Computed values

compound & symmetry & case & experiment & functional & remark & result \\
\hline
In$_3$P$_2$As & P$\bar{4}$m2, No. 115 & - & - & DFT-r2SCAN & - & average volume per atom 26.6 Å³/atom \\
CoNi$_7$ & Fm$\bar{3}$m, No. 225 & - & - & DFT-PBEsol & - & formation energy 0.01 eV atom⁻¹ \\
Ca4IrRh3Ag2 & Cm & - & - & DFT-r2SCAN & - & DOS within ~0.4 eV of E$_F$ 0.643 states/eV per atom; maximum phonon frequency at Γ (simulation cell) 233.4 cm^-1; formation energy referenced to the Immm phases of Ca$_2$Rh$_2$Ag and Ca$_2$Ir$_2$Ag 9.381 meV per atom \\
CuBiS$_2$ & I$\bar{4}$2d, No. 122 & - & CuBiS2 (Pnma): volume 21.81 Å³/atom (diffraction) & DFT-HSE06 & - & average volume per atom 24.7 Å³/atom \\
Ga$_5$Al$_2$As$_4$Sb$_3$ & R3m, No. 160 & -1.5% biaxial strain in the (10-10) plane & - & r²SCAN+D4 & - & average volume per atom 24.6 Å³/atom \\
CuPd$_2$In$_3$ & P$\bar{3}$m1, No. 164 & - & - & HSE12s & - & minimum optical phonon frequency ω$_{min}$ at the Γ point (imaginary modes negative) 62.17 cm^-1 \\
Ag$_2$AuCu$_5$ & Cmmm, No. 65 & - & - & DFT-PBEsol & - & DOS within ~0.4 eV of E$_F$ 0.294 states/eV per atom; G$_{VRH}$ 46.60 GPa; VRH Young's modulus 127.0 GPa; maximum phonon frequency at Γ (simulation cell) 221.2 cm^-1; formation energy referenced to the Cmmm phases of Au$_3$Cu$_5$ and Ag$_3$Cu$_5$ 0.799 meV per atom; Poisson's ratio (Voigt–Reuss–Hill average) 0.362 \\
CdIn4P4Se & R3m & +3.6% shear strain between [1-100] and [11-20] & - & DFT-PBEsol & - & strain energy per atom 3.341 meV per atom; shear stress τ 1.148 GPa \\
AuAlSe$_2$ & P4$_2$/m, No. 84 & - & - & DFT-r2SCAN & - & Debye temperature (elastic) 125.0 K \\
Co$_2$Fe$_3$ & C2/m, No. 12 & - & - & DFT-r2SCAN & - & DOS within ~0.2 eV of E$_F$ 0.440 states/eV per atom; spin polarization around the Fermi energy -38.22 %; G$_{VRH}$ 108.4 GPa; VRH Young's modulus 274.6 GPa; largest local spin magnetic moment μ$_{spin}$ 2.854 μ_B; Poisson's ratio (Voigt–Reuss–Hill average) 0.266 \\
Sc$_4$Sb$_3$S & Cmmm, No. 65 & on the lattice of Sc4As3S & - & DFT-PBEsol & without LO-TO splitting & maximum zone-center phonon frequency (no LO-TO splitting) 346 cm^-1 \\
wurtzite BP & P6$_3$mc, No. 186 & +2.25% biaxial strain in the (11-20) plane, other dimensions held & unstrained BP (F-43m): band gap 2.0 eV (300 K) & DFT-HSE06 & - & theoretical energy gap 1.74 eV \\